Na1 Nb1 Se2 [P-6m2] by MACE-MPA-0 (machine-learned potential) (remark: without LO-TO splitting) -> highest optical phonon frequency at Γ 278 cm-1
Ag1 Li5 S4 [C2/m] by SevenNet-l3i5 (machine-learned potential) (remark: without LO-TO splitting) -> highest optical phonon frequency at Γ 448 cm-1
Rh8Ag [I4/mmm] by DFT (PBEsol) (remark: without LO-TO splitting) -> highest optical phonon frequency at Γ 241 cm-1
Bi2 O6 U1 [P-3m1], (0001) in-plane biaxial strain of +3% by r2SCAN+D4 (remark: without LO-TO splitting) -> highest optical phonon frequency at Γ 653 cm-1
Ca1 Ni1 Pd1 [Imma] by DFT (PBEsol) (remark: without LO-TO splitting) -> highest optical phonon frequency at Γ 257 cm-1
C1 Co2 Pb2 Y2 [C2/m] by PET-OMat-S (machine-learned potential) (remark: without LO-TO splitting) -> highest optical phonon frequency at Γ 906 cm-1
Ge1 O2 S2 Sr2 [C2/m] by DFT (PBEsol) (remark: without LO-TO splitting) -> highest optical phonon frequency at Γ 674 cm-1
anatase-type ZrO2 by DFT (PBEsol) (remark: without LO-TO splitting) -> highest optical phonon frequency at Γ 618 cm-1 [measured: ZrO2 (monoclinic, P21/c): highest zone-centre phonon 753 cm⁻¹ (powder, Raman spectroscopy)]
Co1 Fe2 Mo1 [P4/mmm] by MACE-MPA-0 (machine-learned potential) (remark: without LO-TO splitting) -> highest optical phonon frequency at Γ 201 cm-1
Ga1 O7 Sc1 Zn4 [P63/mmc] by DFT (PBEsol) (remark: without LO-TO splitting) -> highest optical phonon frequency at Γ 648 cm-1
Bi2 Ge1 N1 [P63/mmc] by MACE-MPA-0 (machine-learned potential) (remark: without LO-TO splitting) -> highest optical phonon frequency at Γ 130 cm-1
La3 O3 Te1 [R-3] by SevenNet-l3i5 (machine-learned potential) (remark: without LO-TO splitting) -> highest optical phonon frequency at Γ 400 cm-1
Cd1 Se1 Sn1 Te1, sheet by DFT-LDA (remark: doubtful: the smearing may have much effect on the result; without LO-TO splitting) -> highest optical phonon frequency at Γ 182 cm-1
Al3 B1 In1 P5 [Cm] by MACE-MPA-0 (machine-learned potential) (remark: without LO-TO splitting) -> highest optical phonon frequency at Γ 500 cm-1
C1 O1 S1 [R3m], pressure: 1.5 GPa by HSE06+D3 (remark: without LO-TO splitting) -> highest optical phonon frequency at Γ 2097 cm-1 [measured: C1 O1 S1 (R3m): highest zone-centre phonon 2004 cm⁻¹ (film, 65 K, infrared transmission at normal incidence)]
Co4 Ir3 Ni1 [P4mm] by MACE-MPA-0 (machine-learned potential) (remark: without LO-TO splitting) -> highest optical phonon frequency at Γ 230 cm-1
Ir2 Ta1 [Pnma] by DFT (PBEsol) (remark: without LO-TO splitting) -> highest optical phonon frequency at Γ 189 cm-1
Sc2PdSi2 [C2/m] by DFT (PBEsol) (remark: without LO-TO splitting) -> highest optical phonon frequency at Γ 426 cm-1
GaBN2 [P3m1], +1% biaxial strain in the (0001) plane by DFT (PBEsol) (remark: without LO-TO splitting) -> highest optical phonon frequency at Γ 1046 cm-1
Hg1 Mg5 S4 Se2 [P3m1] by SevenNet-0 (machine-learned potential) (remark: without LO-TO splitting) -> highest optical phonon frequency at Γ 337 cm-1
Al2 In1 [P-3m1], (0001) in-plane biaxial strain of -1% by r2SCAN meta-GGA (remark: without LO-TO splitting) -> highest optical phonon frequency at Γ 269 cm-1
Au1 Rb1 Se1 [Cmcm], under biaxial strain of +2% in the (001) plane, other dimensions fixed by DFT (PBEsol) (remark: without LO-TO splitting) -> highest optical phonon frequency at Γ 234 cm-1
As1 In1 [P63mc], in the InSb lattice by DFT-LDA (remark: without LO-TO splitting) -> highest optical phonon frequency at Γ 169 cm-1 [measured: unstrained As1 In1 (F-43m): highest zone-centre phonon 215 cm⁻¹ (polycrystal, far-infrared reflectivity)]
Br1 Co1 O6 Rb1 [P312] by MACE-MPA-0 (machine-learned potential) (remark: without LO-TO splitting) -> highest optical phonon frequency at Γ 581 cm-1
In2 Nb5 Sn1 [I4/mmm] by SevenNet-l3i5 (machine-learned potential) (remark: without LO-TO splitting) -> highest optical phonon frequency at Γ 177 cm-1
Al1 In5 P4 Sb2 [Cm] by PET-OMAD-S (machine-learned potential) (remark: without LO-TO splitting) -> highest optical phonon frequency at Γ 405 cm-1
Cs1 Pb1 Sb1 [P63mc] by MACE-MPA-0 (machine-learned potential) (remark: without LO-TO splitting) -> highest optical phonon frequency at Γ 118 cm-1
Au1 C12 Cl8 N5 O3 [C2] by SevenNet-l3i5+D3(BJ) (machine-learned potential) (remark: without LO-TO splitting) -> highest optical phonon frequency at Γ 2336 cm-1
Ba1 Si2 [P4332], (001) in-plane biaxial strain of -1.5% by DFT (PBEsol) (remark: without LO-TO splitting) -> highest optical phonon frequency at Γ 381 cm-1 [measured: Ba1 Si2 (orthorhombic, Pnma): highest zone-centre phonon 486 cm⁻¹ (film, Raman microscopy)]
Ag1 Co1 Cu1 Ti1 [Pmmm] by MACE-MPA-0 (machine-learned potential) (remark: doubtful: it relaxed to a cell whose proportions differ from the given one's by over 8%; without LO-TO splitting) -> highest optical phonon frequency at Γ 241 cm-1
ordered Nb2.5Ta0.5W2 [P4/mmm] by DFT (PBEsol) (remark: without LO-TO splitting) -> highest optical phonon frequency at Γ 261 cm-1
Co5 Fe1 Zn2 [I4/mmm] by MACE-MPA-0 (machine-learned potential) (remark: without LO-TO splitting) -> highest optical phonon frequency at Γ 250 cm-1